Zr₂Fr₅Br₂F₁₁ in No. 12 was studied in DFT (r2SCAN), where its net magnetic moment equals 0.00 μB/atom.
wolframite-type nickel molybdate was studied in r²SCAN+U, where its gain of the lowest order found, collinear or not, over the try's own equals 0.0 meV per magnetic atom, its gain of a non-collinear order with the crystal held equals 0.0 meV per magnetic atom, its gain of a non-collinear order over the lowest collinear one equals 0.0 meV per magnetic atom, its gain of a non-coplanar order over the lowest flat or collinear one equals 0.0 meV per magnetic atom, its lead of the lowest order, collinear or not, over parallel spins equals 10 meV per magnetic atom and its magnetisation with spins free to turn equals 0.00 T.
half-Heusler MgLiSb in No. 216 was studied in rev-vdW-DF2, where its formation energy equals -0.60 eV/atom.
Within DFT (r2SCAN), CuN2I2 in C2/m is found to have a calculated band gap of 1.14 eV.
Within DFT (r2SCAN), Hf2Zr4BeGa3 in Amm2 is found to have a largest atomic moment of 0.37 μB, a magnetisation of 0.19 T, a size of the spin polarisation at Fermi level of 14 % and a lead of parallel spins over the best other order of 8 meV per magnetic atom.
Within r²SCAN+rVV10, Pd₂IBrCl₂ in No. 7 is found to have a formation energy of -0.50 eV/atom.
Within DFT-PBE, PbCdBa in No. 62 is found to have a density of 7.39 g/cm³, an energy above competing phases of -53 meV/atom, a cohesive energy of 2.35 eV/atom and a states at Fermi level of 0.16 per eV per atom.
Within r²SCAN+rVV10, SrI₂·H₂O in No. 62 is found to have a density of 4.45 g/cm³, an energy above competing phases of -21 meV/atom and a cohesive energy of 3.62 eV/atom.
modified pyrochlore Fe₂RbF₆ was studied in DFT (r2SCAN), where its formation energy equals -2.71 eV/atom.
Within DFT (r2SCAN), InLi in No. 194 is found to have a volume of 20.5 Å³/atom. In the lab, InLi (Fd-3m) shows a volume of 19.53 Å³/atom (diffraction).
Within DFT (r2SCAN), Mn₃Sb₂ in No. 72 is found to have a density of 6.33 g/cm³, an energy above competing phases of 35 meV/atom, a cohesive energy of 3.12 eV/atom and a states at Fermi level of 0.24 per eV per atom.
Within r²SCAN+rVV10, MnO₄Se in No. 12 is found to have a largest atomic moment of 2.18 μB, a magnetisation of 0.00 T and a lead of parallel spins over the best other order of -188.4 meV per magnetic atom. When MnO4Se (β, ZnSO4 type, Pnma) is measured, the ordered moment is 4.95 μB (for Mn, 5 K, neutron diffraction).
Within GW (G₀W₀@r²SCAN), SnGeS₂ in No. 8 is found to have a calculated band gap of 1.71 eV.
L12 Pd₃Fe in No. 221 was studied in DFT (r2SCAN), where its density equals 10.83 g/cm³, its energy above competing phases equals 1 meV/atom, its cohesive energy equals 4.40 eV/atom and its states at Fermi level equals 0.46 per eV per atom.
Within rev-vdW-DF2, Y₂NaTeBr₅ in No. 6 is found to have a formation energy of -1.71 eV/atom.
Within r²SCAN+D4, SbBrCl₄ in No. 1 is found to have a formation energy of -0.72 eV/atom.
Ca₂SrF₆ in No. 71 was studied in r²SCAN+rVV10, where its formation energy equals -4.29 eV/atom.
Mn₃Li₅F₁₂ in No. 2 was studied in DFT (r2SCAN), where its density equals 3.43 g/cm³, its energy above competing phases equals 21 meV/atom and its cohesive energy equals 4.42 eV/atom.
Within DFT (r2SCAN), KB₂PO₆ in No. 9 is found to have a volume of 10.7 Å³/atom.
Within hybrid DFT (HSE06), Na5Ni3F18 in C2 is found to have a calculated band gap of 2.50 eV.
Within r²SCAN+rVV10, UNbO₆H₂ in No. 8 is found to have a volume of 12.6 Å³/atom.
Within DFT-PBE, MnCrLaGe₂ in No. 131 is found to have a net magnetic moment of 0.00 μB/atom.
Cr₂NF₃ in No. 44 was studied in r²SCAN+U, where its net magnetic moment equals 1.00 μB/atom.
Na2ZrWN4 in I-4 (gap: HSE06, wavelength: 589, thickness: 500) was studied in r²SCAN with independent particles and HSE06's gap, at 589 nm, where its refractive index at 589 nm, if that lies below the direct gap equals 2.42 and its birefringence at 589 nm, if that lies below the direct gap equals 0.119.